DFT results

Formula & Space group & Case & Functional & Remark & Result & measured \\
\hline
AlCo2Ni & P4/mmm & - & WC & - & magnetic moment 0.7 μB/atom & - \\
Cr$_2$CP$_2$ & R$\bar{3}$m & - & HSE06+D3(BJ) & - & lowest zone-center optical phonon frequency (negative if imaginary) 189.3 cm-1 & - \\
Ca$_2$Rh$_3$As & R$\bar{3}$m & -0.5% biaxial strain in the (0001) plane & HSE & - & V/N 17 Å³/atom & - \\
CsRbAu$_2$Br$_2$F$_4$ & Cm & on the lattice of CsRbAu2Cl2F4 & GGA-PBEsol & - & average nearest-neighbor distance 2.274 Å; first-shell ⟨d⟩ at the Br site 2.378 Å & - \\
BeMg3Se2Te2 & Pmm2 & - & HSE12s & - & lowest zone-center optical phonon frequency (negative if imaginary) 43.61 cm-1 & - \\
LiCuF$_2$ & R$\bar{3}$m & - & evGW0@r²SCAN & - & computed minimum direct band gap 4.464 eV & - \\
NiAs-type ScTe & P63/mmc & +3% uniaxial strain along [11-20] & GGA-PBEsol & doubtful & mean Fermi velocity ⟨v$_F$⟩ 2.964 10⁵ m/s & - \\
MgCdZn$_3$S$_5$ & R3m & - & GW (G0W0 from PBE) & - & computed minimum direct band gap 2.800 eV & - \\
Ir2Cu2Ni & C2/m & - & PET-OMat-S (machine-learned potential) & - & V/N 13 Å³/atom & - \\
BAl$_4$As$_4$Sb & Imm2 & - & GGA-PBEsol & without LO-TO splitting & highest-frequency Γ mode without LO–TO splitting 552 cm-1 & - \\
Ni$_3$Ag$_2$AuIn$_6$ & R$\bar{3}$ & - & PET-OMat-S (machine-learned potential) & - & V/N 21 Å³/atom & - \\
L12 TiPd3 & Pm-3m & -0.75% biaxial strain in the (111) plane & SevenNet-l3i5 (machine-learned potential) & - & lowest zone-center optical phonon frequency (negative if imaginary) 40.59 cm-1 & - \\
SnCu & P6/mmm & - & GAM & - & E$_f$ 0.1 eV per atom & - \\
PdCuZn$_2$ & P4/mmm & - & HSE & - & electronic density of states near the Fermi level (within about 0.2 eV) 0.269 states/eV per atom; mean Fermi velocity ⟨v$_F$⟩ 10.06 10⁵ m/s & - \\
Zn$_3$InSnSe$_2$ & R$\bar{3}$m & - & PET-OMat-S (machine-learned potential) & - & V/N 21 Å³/atom & - \\
barium orthosilicate & I4/mmm & - & r²SCAN & without LO-TO splitting & highest-frequency Γ mode without LO–TO splitting 697 cm-1 & Ba2SiO4 (Pnma): highest zone-centre phonon = 910 cm⁻¹ (powder, Raman) \\
Al$_2$CS & I$\bar{4}$2d & - & rMS-RPBEl & - & m$_e$* 0.32 m_0 & - \\
Cu$_2$AgAl$_3$S$_6$ & C2 & - & LDA & doubtful: it includes the strain energy of another functional's geometry & E$_f$ -0.9 eV per atom & - \\
D03 Fe$_3$Ga & - & - & r²SCAN+rVV10 & doubtful: it includes the strain energy of another functional's geometry & E$_f$ -0.1 eV per atom & - \\
TaWGeSi$_3$ & P4mm & +1.6% biaxial strain in the (100) plane, other dimensions held & r²SCAN & - & lowest zone-center optical phonon frequency (negative if imaginary) 132.4 cm-1 & - \\
CoPt2Cu & P4/mmm & - & HSE12s & - & lowest zone-center optical phonon frequency (negative if imaginary) 73.98 cm-1 & - \\
Pb$_2$Sn$_2$Se$_2$TeS & Cm & -0.8% uniaxial strain along [010] & r²SCAN0 & - & V/N 29 Å³/atom & - \\
RuAgCu$_2$ & Pmm2 & - & r²SCAN+SOC & - & V/N 14 Å³/atom & - \\
strontium zinc oxide & P3$_1$21 & - & r²SCAN & without LO-TO splitting & highest-frequency Γ mode without LO–TO splitting 642 cm-1 & - \\